Rb3CsP2Br10 (Pmm2, #25) was studied in HSE06, where its atomic volume equals 37.9 A^3/atom.
Cu2MnSn (Fm-3m) (spins tetrahedral) was studied in r2SCAN (remark: doubtful), where its ΔE vs. the calculation with initially parallel spins equals 76.95 meV per Mn atom.
Within r2SCAN, SrGe2I6 (C2/m, #12) ((001)-plane biaxial strain: +1%) is found to have a computed electronic band gap of 2.47 eV.
Within HSE06, Mg4Eu3Sr (P4/mmm, #123) is found to have a computed electronic band gap of 0.00 eV.
BiBaSe2F (P4/nmm, #129) was studied in SevenNet-0 (machine-learned potential), where its formation energy from the elements equals -1.78 eV per atom.
CoSr3N3 (Cmcm, #63) was studied in r2SCAN, where its net spin moment equals 0.00 μB per atom.
Co4LaNaO8 (F-43m, #216) was studied in PBEsol, where its formation energy from the elements equals -1.55 eV per atom.
Ca2LuCo7P3 (I-4m2) was studied in MACE-MPA-0 (machine-learned potential), where its minimum optical phonon frequency ω_min at the Γ point (imaginary modes negative) equals 63.78 1/cm.
Within HSE06, NbTiN2 (P4/mmm, #123) ((001)-plane biaxial strain: -0.8%) is found to have a computed electronic band gap of 0.00 eV.
Within PET-OMat-S (machine-learned potential), Co3SiTe4 (I-42m, #121) is found to have a Hill shear modulus of 17.42 GPa, an aggregate Young's modulus Y (VRH) of 41.38 GPa, a c11 of 36.71 GPa, a c12 of 13.53 GPa, a c13 of 14.21 GPa and a c33 of 41.85 GPa.
Within PBEsol, CsI3 (R-3m, #166) is found to have a hole conductivity effective mass (directional harmonic mean) of 1.430 m_e.
Au2Pt9Mn (P4/mmm, #123) was studied in revTPSS, where its formation energy from the elements equals -0.10 eV per atom.
Within LDA, Ba2KO6Br (Fm-3m, #225) is found to have a ν_VRH of 0.282, a polycrystalline longitudinal sound velocity of 5.369 km/s, a transverse acoustic velocity vT in polycrystalline form of 2.957 km/s and an elastic Debye temperature θD of 404.0 K.
Within MS1, Ti2Co3Si (P-3m1, #164) is found to have an average DOS within approximately ±0.2 eV of the Fermi level of 0.240 states/eV per atom, a DOS spin polarization near EF of 99.88 % and a largest local spin magnetic moment μ_spin of 1.252 μ_B.
ScY5Sb6 (C2/m, #12) (+1.5% equibiaxial strain in (001), other strain components zero) was studied in r2SCAN, where its average DOS within approximately ±0.4 eV of the Fermi level equals 0.126 states/eV per atom, its elastic strain energy equals 5.703 meV atom⁻¹ and its avg. in-plane stress (+ = tension) equals 2.071 GPa.
SnHfSe4 (P-3m1, #164) was studied in PBE0, where its computed electronic band gap equals 1.83 eV.
chalcopyrite InCuTe2 ((001)-plane biaxial strain: +2%) was studied in r²SCAN0, where its computed direct gap Eg,dir equals 1.750 eV. Experimentally, unstrained InCuTe2 (I-42d) has a band gap of 0.96 eV.
SnSi3O8 (C2, #5) ((001)-plane biaxial strain: +1.5%) was studied in r2SCAN, where its elastic strain energy equals 0.055 meV atom⁻¹ and its avg. in-plane stress (+ = tension) equals 0.502 GPa.
Eu2H3Cl (P-3m1, #164) ((0001)-plane biaxial strain: +0.8%) was studied in PBEsol+SOC, where its net spin moment equals 2.32 μB per atom.
BiFe2Sr2AsN (Cm, #8) was studied in PET-OMat-S (machine-learned potential), where its formation energy from the elements equals -0.52 eV per atom.
CuV (Pm-3m, #221) was studied in r2SCAN (remark: doubtful: the cell is unstable against strain in DFT), where its bulk modulus B equals 186 GPa.
Within PBEsol, Mg4SiGe3P2As6 (P1, #1) ([001] axis strained uniaxially by -1.5%) is found to have an atomic volume of 23.5 A^3/atom.
InKI3 (R-3, #148) was studied in LDA, where its me* equals 0.36 m_e.
Within PET-OMat-S (machine-learned potential), Au4W (I4/m, #87) is found to have a formation energy from the elements of 0.39 eV per atom.